Computed values

Task: estimate the PET-OMAD-S (machine-learned potential) result for tetragonal KN<sub>3</sub> (-3% [100] uniaxial strain).
Answer: atomic volume 16.0 Å³/atom
As measured, unstrained KN3 (I4/mcm) has a volume of 16.62 Å³/atom (diffraction).

Task: estimate the PBEsol result for SnGe<sub>3</sub>O<sub>8</sub> [P2/m].
Answer: computed min. direct gap 1.192 eV

Q: What does r2SCAN give for ZnCu<sub>2</sub>SiS<sub>2</sub>Te<sub>2</sub> [C2]?
A: The effective mass of electrons is 0.17 m₀.

Q: What does PET-OMat-S (machine-learned potential) give for Al<sub>2</sub>SbAs [P4/mmm] (-1.2% [110] uniaxial strain) (remark: without LO-TO splitting)?
A: The highest phonon wavenumber at q = 0 (without LO–TO splitting) is 269 1/cm.